First-principles data

* orthorhombic TiZrO4 (space group No. 18): PBE lattice parameter along the a axis 4.766 angstrom, lattice parameter b 5.132 angstrom, c lattice constant 5.704 angstrom, ρ_calc 4.835 g/cm3, mean distance to the closest neighbouring atom 1.967 angstrom, smallest interatomic separation 1.899 angstrom; vs experimental value: TiZrO4 (orthorhombic, Pbcn): density 5.15 g/cm³ (theoretical density from unit cell)
* cubic Ni (space group No. 225): RPBE electronic density of states near the Fermi level (within about 0.2 eV) 1.652 states/eV per atom, average electron speed at the Fermi level 2.867 10⁵ m/s, spin polarization ratio near the Fermi energy -79.14 %, maximum spin magnetic moment on a single atom 0.709 μ_B; vs experimental value: ordered moment 0.6 μB (for Ni, reduced to saturation at 0 K)
* (010) orthorhombic GeSnO4 surface (space group No. 65), t_film = 13.3 Å: HSE06@PBE electron affinity χ 6.52 eV
* (100) orthorhombic WTa surface (space group No. 65), t_film = 11.3 Å: PBE workfunction 4.02 eV